DFT results

compound, symmetry, case, method, remark, result, measured
HfTiNb8, Cmmm, -, LDA, -, atomic volume 17.3 A^3/atom, -
wakefieldite (YVO4), -, -, r2SCAN, without LO-TO splitting, ω_max(Γ) 915 cm^-1, highest zone-centre phonon 891.1 cm⁻¹ (Raman)
Ca4MgZnP2As2, Cm, -, MACE-MPA-0 (machine-learned potential), -, transverse acoustic velocity v_T in polycrystalline form 3.020 km/s; Debye temperature derived from elastic moduli 347.0 K, -
As3PSe6, Pm, -, r2SCAN+D3(BJ), -, atomic volume 23.6 A^3/atom, -
Sb2S5, Fdd2, -, PBEsol, -, B_0 6 GPa, -
MgZn2O3, I4/mmm, ε_biax = -0.8% in the (001) plane, PET-MAD-S 1.6 (machine-learned potential), -, atomic volume 9.5 A^3/atom, -
Ag4O3, I41/amd, -, r2SCAN+D3(BJ)-ATM, -, atomic volume 16.0 A^3/atom, -
Ba2AuN, R3m, -, evGW0@r2SCAN, -, computed energy band gap 1.13 eV, -
Cu2CoCrO4, C2/m, ε_biax = -2.4% in the (001) plane, PBEsol, -, atomic volume 9.7 A^3/atom, -
BeSO4, I-4, at 1.5 GPa, GW (G0W0 from PBEsol), -, computed energy band gap 10.39 eV, -
W3TiC4, P-6m2, -, HISS, -, electronic DOS in a window of about ±0.2 eV centered on the Fermi energy 0.227 states/eV per atom; spin polarization near the Fermi level 41.62 %; largest single-site spin moment (m_max) 0.361 μB, -
LaCo5Al2, I4/mmm, -, LDA, doubtful: it includes the strain energy of another functional's geometry, heat of formation -0.10 eV per atom, -
RbBeP, P63/mmc, -, PET-OMAD-S (machine-learned potential), without LO-TO splitting, ω_max(Γ) 591 cm^-1, -
V4Si3Ge, R3, -, LDA, -, electronic DOS in a window of about ±0.2 eV centered on the Fermi energy 0.513 states/eV per atom, -
Ni2AuSn, Fm-3m, -, PET-OMAD-S (machine-learned potential), without LO-TO splitting, ω_max(Γ) 204 cm^-1, -
NaIn2GaI4, P2/m, -, PBEsol, -, lowest Γ-point phonon frequency excluding acoustic modes (imaginary reported as negative) 23.12 cm^-1, -
AuSnSb, P3m1, at 1.5 GPa, PBEsol, -, computed energy band gap 0.00 eV, -
TiRu3, Pm-3m, -, PBEsol, without LO-TO splitting, ω_max(Γ) 240 cm^-1, -
CdMgPtSb, F-43m, -, HSE06, -, heat of formation -0.19 eV per atom, -
3R-MoSe2, R3m, ε_biax = -1.2% in the (0001) plane, DD-RSH-CAM, -, computed energy band gap 1.40 eV, "MoSe2 (3-layer polytype, R3m): optical gap 1.4 eV (nanostructure, 2 layers, 4 K, photoluminescence)"
Li2Ga, Cmcm, "ε_[010] = -2%, uniaxial", LDA (VWN), -, electronic DOS in a window of about ±0.2 eV centered on the Fermi energy 0.236 states/eV per atom, -
Y2NBi, P4/nmm, -, HSE06, -, electronic DOS in a window of about ±0.2 eV centered on the Fermi energy 0.048 states/eV per atom, -
stannite Cu2CdGeS4, -, -, vdW-DF3-opt1, doubtful: the gap is so narrow that the bands may be inverted, electron effective mass m* 0.06 m₀, -
In4N2PAs, Pm, -, r2SCAN, -, minimum first-shell coordination distance d_min of In 2.166 Å; largest In–ligand distance in the first coordination shell 2.574 Å, -